At the HSE06@PBE level, the (112̄0) rhombohedral CaCdF₄ surface (space group R3̄m, #166) (film 3.8 angstroms in thickness) shows a calculated band gap of 6.48 eV.

According to DFT (LDA), a (110)-oriented film of gallium phosphide (ca. 8 Å thick) has a calculated band gap of 1.10 eV.

According to HSE06@PBE, a free-standing 2D crystal of orthorhombic germanium monosulfide (3L) has a calculated band gap of 2.00 eV. When GeS (Pnma) is measured, the band gap is 1.6 eV (nanostructure, 60 layers, absorption edge).

At the DFT (r2SCAN) level, a free-standing 2D crystal of Si₃H (Br-terminated in place of the outermost H) shows a calculated band gap of 1.10 eV.

At the DFT (PBE) level, the (010) orthorhombic Mg₂CdO₃ surface (space group Immm, #71) (film 8.9 angstroms in thickness) shows a calculated band gap of 1.89 eV.

At the DFT (PBE) level, the (010) 1T'-tantalum ditelluride surface (film 5.4 angstroms in thickness) shows a calculated band gap of 0.00 eV. As measured, bulk TaTe2 (C2/m) has a band gap of 0 eV (metallic, no gap).

According to PBE0@PBE, BaSrZr2O6 (space group Imm2) has a calculated band gap of 6.13 eV.

According to HSEsol, a (100) film of MgSiO3 (about 12 Å thick (on the ordered crystal's own axes), with Se for the outermost O) has a calculated band gap of 1.80 eV.

According to HSE06@PBE, a free-standing 2D crystal of hexagonal InGaSe₂ (space group P6₃mc, #186) (2L) has a calculated band gap of 1.68 eV.

According to r2SCAN+D3(BJ), a free-standing 2D crystal of hexagonal In₂SeS (space group P6₃mc, #186) (3L) has a calculated band gap of 1.38 eV.

At the RPBE+D3 level, trigonal In₆AsP₂Sb₃ (space group P31m, #157) shows a calculated band gap of 0.00 eV.

According to DFT (PBE), the (100) orthorhombic hafnium titanate surface (space group Pmn2₁, #31) (film 5.9 angstroms in thickness) has a calculated band gap of 4.14 eV. Experimentally, HfTiO4 (orthorhombic, Pbcn) has an optical gap of 3.42 eV (film, as deposited, indirect allowed transition, XPS Hf:Ti 0.48:0.52, optical absorption).